[r2SCAN meta-GGA] Cu2BiLaO2S2 [P4mm]: c_v at 298 K = 0.316 J/g·K
[r2SCAN meta-GGA] ZnSrAsF [P4/nmm]: relative change in cell parameter a (%) for a relative volume change of 1% = 0.27, percent change in lattice parameter c per 1% change in volume = 0.46
[r2SCAN meta-GGA] CaMg2S3 [P-3m1], at 600 K: phonon frequency below which 50% of the heat is carried for a grain size of 100 nm = 133 cm^-1, phonon frequency below which 90% of the heat is carried for a grain size of 100 nm = 259 cm^-1
[r2SCAN meta-GGA] TiZnCu2S4 [I-42m]: 1D u_rms(Cu) at 298 K = 0.129 angstrom, 1D u_rms(Zn) at 298 K = 0.117 angstrom, 1D u_rms(Ti) at 298 K = 0.094 angstrom, 1D u_rms(S) at 298 K = 0.103 angstrom
[GGA-PBEsol] GaFeCo2 [P4/mmm]: ρ_a(300 K) = 12 micro-ohm cm, c-axis resistivity at 300 K = 9.7 micro-ohm cm [expt.: GaFeCo2 (Fm-3m): resistivity = 20 μΩ cm (polycrystal, 295 K, DC four-terminal)]
[r2SCAN+rVV10] In2Te3 [Imm2]: ΔE_f = -0.41 eV atom⁻¹ [expt.: In2Te3 (F-43m): formation enthalpy = -191.7 kJ/mol]
[HSE06 + spin-orbit coupling] Cd2GeAs4 [Pnma], holes: max. power factor/τ (Seebeck magnitude ≥ 100 μV/K, T = 300 K) = 3.0 ×10¹⁰ W/(m K² s), max. power factor/τ (Seebeck magnitude ≥ 100 μV/K, T = 600 K) = 17 ×10¹⁰ W/(m K² s)
[r2SCAN + spin-orbit coupling] Ta4Sr5O15 [P-3m1], free carriers (electrons): S at carrier concentration 1e+18 cm⁻³ and T = 300 K = -523 μV/K, S at carrier concentration 1e+19 cm⁻³ and T = 300 K = -326 μV/K, S at carrier concentration 1e+20 cm⁻³ and T = 300 K = -147 μV/K, S at carrier concentration 1e+21 cm⁻³ and T = 300 K = -65 μV/K
[r2SCAN+rVV10] Ga2InAg3Se6 [I-4] (remark: without LO-TO splitting): highest optical phonon frequency at Γ = 255 cm^-1
[r2SCAN meta-GGA] SnBeCu2S4 [I-42m]: average on-site IFC (Cu) = 67 N/m, average on-site IFC (Be) = 116 N/m, average on-site IFC (Sn) = 206 N/m, average on-site IFC (S) = 156 N/m
[HSE06 + spin-orbit coupling] TaAlO4 [C2/m], free carriers (electrons): S at carrier concentration 1e+18 cm⁻³ and T = 900 K = -736 μV/K, S at carrier concentration 1e+19 cm⁻³ and T = 900 K = -538 μV/K, S at carrier concentration 1e+20 cm⁻³ and T = 900 K = -340 μV/K, S at carrier concentration 1e+21 cm⁻³ and T = 900 K = -150 μV/K
[r2SCAN + spin-orbit coupling] YLaO2 [R-3m] (remark: The undoped crystal's own electrons and holes change the coefficient by 10 μV/K or more up to 10²⁰ per cm³ at 300 K, up to 10²¹ at 600 K and up to 10²¹ at 900 K, and the second set's often at heavier doping and lower temperature too. Those values, of which some even have their sign reversed, hang on the overlap, and on giving electrons and holes the same relaxation time. r2SCAN can close a real gap. HSE06 gives these bands no gap): electrical conductivity per relaxation time σ/τ of the undoped material at 300 K = 35 ×10¹⁸ per Ω m s, electrical conductivity per relaxation time σ/τ of the undoped material at 600 K = 45 ×10¹⁸ per Ω m s, electrical conductivity per relaxation time σ/τ of the undoped material at 900 K = 56 ×10¹⁸ per Ω m s
[r2SCAN meta-GGA] ordered Cd0.5Zn0.5S [Pmc21], 300 K: lattice thermal conductivity = 11 W/(m·K), κ_L (isotopically pure) = 12 W/(m·K), lattice thermal conductivity including grain-boundary scattering (100 nm grains) = 4.9 W/(m·K), lattice thermal diffusivity = 6.5 mm²/s, ρc_v = 1.70 MJ/(m³ K), anharmonic phonon linewidth as a percentage of phonon frequency (weighted by heat capacity) = 1.1
[r2SCAN meta-GGA] B-type Sc2O3: highest LO frequency of the IR-active modes = 739 cm^-1
[r2SCAN+rVV10 and r2SCAN] BaS3 [P21212]: 11 component of the elastic stiffness tensor in Voigt notation = 65.2 GPa, 12 component of the elastic stiffness tensor in Voigt notation = 19.3 GPa, 13 component of the elastic stiffness tensor in Voigt notation = 16.2 GPa, 22 component of the elastic stiffness tensor in Voigt notation = 73.9 GPa, 23 component of the elastic stiffness tensor in Voigt notation = 17.1 GPa, 33 component of the elastic stiffness tensor in Voigt notation = 74.7 GPa
[r2SCAN meta-GGA] AgBaSeF [P4/nmm]: frequency of the most intense IR-active phonon = 201 cm^-1, infrared intensity I_IR of the strongest IR-active phonon = 291 km/mol, summed IR intensity ΣI_IR = 918 km/mol, highest LO frequency of the IR-active modes = 338 cm^-1